Computed values

Cd2SnSiP4 (I-42m), on the lattice of Cd2SnSiAs4 by r²SCAN (remark: without LO-TO splitting) => highest Γ-point phonon frequency 404 cm^-1
Ca2Ni (I4/mcm) by PET-OMat-S (machine-learned potential) (remark: without LO-TO splitting) => highest Γ-point phonon frequency 206 cm^-1
C$_{2}$ClFLa$_{2}$N$_{4}$ (#6) by GGA-PBEsol (remark: without LO-TO splitting) => highest Γ-point phonon frequency 2059 cm^-1
AlCuW (#74) by MACE-MPA-0 (machine-learned potential) (remark: without LO-TO splitting) => highest Γ-point phonon frequency 503 cm^-1
Cd$_{2}$HgSSe$_{2}$ (#156) by SevenNet-0 (machine-learned potential) (remark: without LO-TO splitting) => highest Γ-point phonon frequency 239 cm^-1
Hg$_{5}$SSe$_{2}$Te$_{2}$ (#160) by PET-OMAD-S+D3(BJ) (machine-learned potential) (remark: without LO-TO splitting) => highest Γ-point phonon frequency 261 cm^-1
Mn2N (P63/mmc), +3.6% biaxial strain in the (0001) plane, other dimensions held by GGA-PBEsol (remark: without LO-TO splitting) => highest Γ-point phonon frequency 520 cm^-1
MoNi$_{2}$ (#227), on the lattice of NbNi2 by HSEsol (remark: doubtful; without LO-TO splitting) => highest Γ-point phonon frequency 425 cm^-1
CGeSi$_{2}$ (#115), -1.5% uniaxial strain along [100] by r²SCAN (remark: without LO-TO splitting) => highest Γ-point phonon frequency 671 cm^-1
zincite (zinc oxide), +0.5% uniaxial strain along [1-100] by GGA-PBEsol (remark: without LO-TO splitting) => highest Γ-point phonon frequency 529 cm^-1; vs measured: ZnO (P63mc): highest zone-centre phonon 552 cm⁻¹ (the silent B1 mode, at 10 K, by inelastic neutron scattering, on a single crystal)
C$_{2}$LaLu (#166) by GGA-PBEsol (remark: without LO-TO splitting) => highest Γ-point phonon frequency 422 cm^-1
C$_{2}$CuN$_{2}$Se$_{2}$ (#2) by r2SCAN+D3(BJ) (remark: without LO-TO splitting) => highest Γ-point phonon frequency 2173 cm^-1